Calculated properties

- Nb3SBr3Cl4 (space group P3m1): HSE computed band gap 1.6 eV
- ZnPbP14 (space group Pnma): HSE computed band gap 1.9 eV
- Ra2NpCmO6 (space group C2/m): HSE computed band gap 3.0 eV
- Ba5Au2O2 (space group C2/m): HSE computed band gap 0.0 eV
- SrSb2F12 (space group P-1): GW (G0W0@r2SCAN) computed band gap 9.7 eV
- γ-trititanium pentaoxide (space group C2/c): GW (G0W0@HSE06) computed band gap 0.8 eV; vs experiment: Ti3O5 (C2/m): band gap 0.3 eV (single crystal, 295 K, onset of optical conductivity from polarized reflectivity)
- Ni3RhO6 (space group R-3): r2SCAN+U computed band gap 0.0 eV
- Sr4SbAsN (space group Cmcm): r2SCAN+rVV10 computed band gap 0.0 eV
- Ca2Ir3GaGe4 (space group P-4m2): HSE computed band gap 0.0 eV
- Sr2Bi2O2S3 (space group C2/m): HSE computed band gap 2.1 eV
- PdC10N2H8Cl4 (space group P-1): HSE computed band gap 3.6 eV
- ZrP2O7 (space group Pa-3): HSE computed band gap 6.5 eV
- ScNi6Si6 (space group P6/mmm): r²SCAN computed band gap 0.0 eV
- Mg3CoBr8 (space group R-3m): HSE computed band gap 3.8 eV
- Y3IrPtAl2Sn2 (space group Amm2): r²SCAN computed band gap 0.0 eV
- Au5Bi (space group Cmmm): HSE computed band gap 0.0 eV
- HoCuS2 (space group Pnma): r²SCAN (remark: 4f levels left out) computed band gap 1.9 eV
- NaSrAmWO6 (space group Cm): r²SCAN computed band gap 0.5 eV
- C10H2N4O8Pb3 (space group C2/c): HSE computed band gap 4.2 eV
- C22H14O (space group P-1): r2SCAN+rVV10 computed band gap 2.6 eV
- Ra2Sn (space group Fm-3m): HSE computed band gap 0.2 eV
- Pm2Sm3PuN6 (space group C2/m): HSE (remark: 4f levels left out) computed band gap 0.0 eV
- SrNiRhSb2 (space group P4/nmm): r²SCAN computed band gap 0.0 eV
- Sr(BF4)(PF6) (space group P-62m): HSE computed band gap 10.1 eV